SevenNet-l3i5 (machine-learned potential) run on perovskite KNiF3 finished: volume per atom = 14 A^3/atom
DFT (PBEsol) run on CdZnS2 (space group P3m1), +3% biaxial strain in the (10-10) plane finished: volume per atom = 23 A^3/atom
PET-MAD-S 1.6 (machine-learned potential) run on CaIn (space group Pm-3m, No. 221) finished: volume per atom = 28 A^3/atom
DFT (PBE) run on ZrVW (space group Imma, No. 74), biaxial ε_∥ = -1.2%, (010) plane finished: volume per atom = 17 A^3/atom
DFT (PBEsol) run on Nb3AsP2 (space group C2), +1.6% biaxial strain in the (100) plane finished: volume per atom = 16 A^3/atom
SevenNet-l3i5 (machine-learned potential) run on MoIrCoNi (space group Pmmm, No. 47) finished: volume per atom = 13 A^3/atom
DFT (PBEsol) run on AlGa2N3 (space group Cmc21, No. 36), +2.4% uniaxial strain parallel to [010] finished: volume per atom = 11 A^3/atom
rev-vdW-DF2 run on WHfS4 (space group P3m1, No. 156) finished: volume per atom = 20 A^3/atom
DFT (PBEsol) run on Li2NiAlO4 (space group C2/m) finished: volume per atom = 8 A^3/atom
LAK run on lonsdaleite Si, biaxial ε_∥ = +0.5%, (10-10) plane finished: volume per atom = 21 A^3/atom [experiment: unstrained Si (Fd-3m): volume 20.02 Å³/atom (diffraction)]
PBE+D3(BJ) run on MoWS4 (space group P-3m1, No. 164) finished: volume per atom = 17 A^3/atom
DFT (PBEsol) run on Mg4SnSiO8 (space group P3m1), +1.5% uniaxial strain along [0001] finished: volume per atom = 11 A^3/atom
PET-OMat-S (machine-learned potential) run on AgIn2S4 (space group I4/mmm, No. 139) finished: volume per atom = 24 A^3/atom
SevenNet-0 (machine-learned potential) run on Ge2SSe3 (space group C2) finished: volume per atom = 28 A^3/atom
DFT (PBEsol) run on KLaTi2O6 (space group I-42m, No. 121), biaxial ε_∥ = -1.5%, (001) plane finished: volume per atom = 11 A^3/atom
EAM (force field) run on FePt3 (space group P4/mmm, No. 123), biaxial ε_∥ = +0.5%, (001) plane finished: volume per atom = 14 A^3/atom [experiment: unstrained FePt3 (Pm-3m): volume 14.42 Å³/atom (diffraction)]
r²SCAN+rVV10 run on WMo3Te8 (space group Pmm2) finished: volume per atom = 26 A^3/atom
PET-OMAD-S (machine-learned potential) run on arsenopyrite (FeAsS), biaxial ε_∥ = -1.5%, (001) plane finished: volume per atom = 14 A^3/atom [experiment: unstrained FeAsS (P21/c): volume 14.62 Å³/atom (diffraction)]
PET-OMat-S (machine-learned potential) run on VGeO4 (space group I41md, No. 109) finished: volume per atom = 10 A^3/atom
SevenNet-l3i5 (machine-learned potential) run on Hg2MgSeTe2 (space group I-4m2, No. 119) finished: volume per atom = 34 A^3/atom
DFT (PBEsol) run on O3-NaCrO2 (space group R-3m, No. 166) finished: volume per atom = 10 A^3/atom
rev-vdW-DF2 run on InBNAs (space group P3m1, No. 156) finished: volume per atom = 15 A^3/atom
r2SCAN meta-GGA run on BN (space group F-43m), +1% biaxial strain in the (001) plane finished: volume per atom = 6 A^3/atom [experiment: unstrained BN (F-43m): volume 5.91 Å³/atom (diffraction)]
DFT (PBE) run on ZrTiNbN3 (space group I4mm, No. 107), biaxial ε_∥ = -1%, (001) plane finished: volume per atom = 11 A^3/atom
DFT (PBEsol) run on HfZr2TiSi4 (space group Pmm2, No. 25) finished: volume per atom = 17 A^3/atom
PET-OMAD-S (machine-learned potential) run on CoNiGeSi (space group P21, No. 4), +1.2% uniaxial strain parallel to [010] finished: volume per atom = 12 A^3/atom
PET-OMAD-S+D3(BJ) (machine-learned potential) run on Na6AsPS4Se4 (space group P1, No. 1) finished: volume per atom = 21 A^3/atom
r2SCAN meta-GGA run on NbWCP (space group Pmma, No. 51) finished: volume per atom = 13 A^3/atom
MACE-MPA-0 (machine-learned potential) run on Pb2ZrSnO6 (space group Amm2), -2% biaxial strain in the (001) plane finished: volume per atom = 15 A^3/atom
DFT (PBE) run on Al2AsSb (space group P-4m2, No. 115) finished: volume per atom = 27 A^3/atom
MACE-MPA-0 (machine-learned potential) run on CaSrPt2O6 (space group P-6m2) finished: volume per atom = 14 A^3/atom
rigid-ion Morse (force field) run on Ge2SnSiO8 (space group Pm) finished: volume per atom = 10 A^3/atom